r²SCAN predicts that Hf3TiN in C2/m has a mean atomic volume of 17.6 Å³ per atom.

r2SCANh predicts that NaV3O7 in Pnma has a mean atomic volume of 12.5 Å³ per atom.

r2SCAN+rVV10 predicts that La3Te2S in P-3m1 has a mean atomic volume of 30.7 Å³ per atom.

r2SCAN+rVV10 gives Mg8Hg24Te32Br in R3m (nonmagnetic calculation) a mean atomic volume of 34.3 Å³ per atom.

r²SCAN predicts that cubic BaZrO3 in Pm-3m has a mean atomic volume of 14.9 Å³ per atom. When BaZrO3 (Pm-3m) is measured, the volume is 14.73 Å³/atom (diffraction).

r²SCAN gives Ti3GaO in Pm-3m a mean atomic volume of 13.8 Å³ per atom.

r2SCAN+rVV10 gives ErHg2Sn in P4/mmm a mean atomic volume of 23.1 Å³ per atom.

r2SCANh predicts that MgZn15Nb8N24 in P1 has a mean atomic volume of 12.6 Å³ per atom.

r²SCAN gives Zr6AlN in R-3 a mean atomic volume of 20.0 Å³ per atom.

r²SCAN gives GdGa6 in P4/nbm a mean atomic volume of 19.1 Å³ per atom.

r2SCANh gives ordered MgSnSb0.0625P1.9375 in C2 a mean atomic volume of 25.1 Å³ per atom.

r2SCANh gives ordered MgGa2SiSb0.125As3.875 in Cm a mean atomic volume of 23.2 Å³ per atom.

r²SCAN predicts that RhPd23Sb12Te12 in R3 has a mean atomic volume of 21.2 Å³ per atom.

r²SCAN predicts that Al32C in Pm-3m (no spin) has a mean atomic volume of 15.6 Å³ per atom.

r²SCAN gives Sc5TeSe5 in C2/m a mean atomic volume of 22.9 Å³ per atom.

r2SCAN+U predicts that Sr8Cu7ZnF32 in Immm has a mean atomic volume of 14.1 Å³ per atom.

r2SCAN+rVV10 predicts that CuMnGaS3 in Cm has a mean atomic volume of 19.3 Å³ per atom.

r²SCAN predicts that defect spinel Zn2Ti3O8 has a mean atomic volume of 11.3 Å³ per atom.

r²SCAN gives Zr5N6 in P63/mcm a mean atomic volume of 12.9 Å³ per atom.

r²SCAN predicts that Sc4SbS3 in P63/mmc has a mean atomic volume of 19.4 Å³ per atom.

r2SCAN+rVV10 predicts that ScSbTe3 in Pnma has a mean atomic volume of 32.5 Å³ per atom.

r2SCAN+U gives Na12Co4NbO4(CO3)4(PO4)3 in P1 a mean atomic volume of 11.9 Å³ per atom.

r²SCAN gives SmCu2Si2 in I4/mmm a mean atomic volume of 16.0 Å³ per atom.

r²SCAN predicts that AcVO3 in Pm-3m has a mean atomic volume of 12.4 Å³ per atom.